Simulation summary

Q: What does PBE+D3(BJ) give for TaMoS2Te2 (Cm) (remark: doubtful)?
A: The density of states N(E) averaged over approximately E_F ± 0.4 eV is 0.540 states/eV per atom.

Task: estimate the MACE-MPA-0 (machine-learned potential) result for YInAlGaO₆ (R3).
Answer: second-order elastic constant C44 71.06 GPa, frequency of the highest optical mode at Γ in the computed cell 653.5 cm-1, ΔE_mix vs. R3 In₂AlGaO₆ and R3 Y₂AlGaO₆ 18.52 meV per atom, Poisson's ratio (Voigt–Reuss–Hill average) 0.274, polycrystalline P-wave velocity 6.413 km s⁻¹ and speed of sound (shear waves, polycrystal) 3.577 km s⁻¹

Q: What does DFT-PBE give for a CaGe(001) slab (Cmcm) (11.8 Å thick) (remark: doubtful)?
A: The density of states N(E) averaged over approximately E_F ± 0.2 eV is 0.235 states/eV per atom.

Q: What does DFT-PBEsol give for a neutral Si vacancy (6-fold site) in GeSi₂N₄ (Imma) (28-site supercell) (remark: doubtful)?
A: The net spin magnetic moment per cell is 0.353 μ_B and the maximum local spin moment is 0.057 μ_B.

Q: What does DFT-PBE give for Mg₃Ru₂ (P4₁32)?
A: The E_f is -0.13 eV atom⁻¹.

Task: estimate the PET-OMAD-S (machine-learned potential) result for a Cu₂ZnPbS₄(100) slab (I4̄) (8.3 Å thick).
Answer: surface energy γ 0.39 J/m²

Q: What does PBE+D3(BJ) give for a freestanding sheet of W₂MoS₆ (Cm) (1L)?
A: The nearest-neighbor distance averaged over all atoms is 2.406 Å, the thickness d from the bottommost to the topmost atom is 3.152 Å, the length of lattice vector a is 3.156 Å and the lattice parameter b is 16.40 Å.

Task: estimate the rev-vdW-DF2 result for a zincblende Sn₀.₅Ge₀.₅(110) slab (4.4 Å thick hydrogen-passivated film).
Answer: E_vac − E_CBM 3.75 eV

Task: estimate the PBE+D3(BJ) result for a freestanding sheet of antimony(III) sulfide (C2/m) (1L).
Answer: E_vac − E_CBM 4.70 eV

Q: What does DFT-PBE give for N incorporated on the C sublattice in Si₂CGe (P3m1) (11.1% N-doped)?
A: The length of lattice vector a is 3.480 Å, the c lattice constant is 5.924 Å, the average distance from the dopant site to its 4 nearest neighbors is 2.077 Å and the relative change in volume per atom is 0.507 %.

Task: estimate the HSE06@PBE result for Sr2MgWO6 (I4/m).
Answer: calculated max. energy gap near E_F 4.938 eV and calculated E_gap (HOMO-LUMO) 4.938 eV
In the lab, it shows an optical gap of 3.6 eV (at room temperature, from the onset of optical absorption).

Q: What does MACE-MPA-0 (machine-learned potential) give for NiIr₃ (Pm3̄m)?
A: The speed of sound (shear waves, polycrystal) is 2.939 km s⁻¹ and the Debye temperature (elastic) is 407.1 K.

Q: What does DFT-PBE give for a neutral Mn-on-Si antisite in Mn3Si (Fm-3m) (32-atom cell) (remark: doubtful)?
A: The density of states N(E) averaged over approximately E_F ± 0.4 eV is 0.926 states/eV per atom, the spin polarisation near the Fermi level is 74.12 %, the net spin magnetic moment per cell is 10.99 μ_B and the maximum local spin moment is 2.510 μ_B.

Q: What does DFT-PBEsol give for Ge substituting for Sb in In3P2Sb (P3m1) (1 in 4) (remark: doubtful: the moment doesn't fit the electron count, so bands are partly filled on this k-mesh)?
A: The net spin magnetic moment per cell is 0.653 μ_B and the maximum local spin moment is 0.088 μ_B.

Task: estimate the DFT-PBE result for an AgCuGeSe₃(010) slab (Cm) (4.1 Å thick).
Answer: nearest-neighbor distance averaged over all atoms 2.376 Å, slab thickness d between the centres of the outermost atoms 2.719 Å and smallest interatomic separation 2.316 Å

Task: estimate the SevenNet-0 (machine-learned potential) result for a tin(IV) oxide(0001) slab (P3₁21) (6.4 Å thick).
Answer: surface energy γ 0.70 J/m²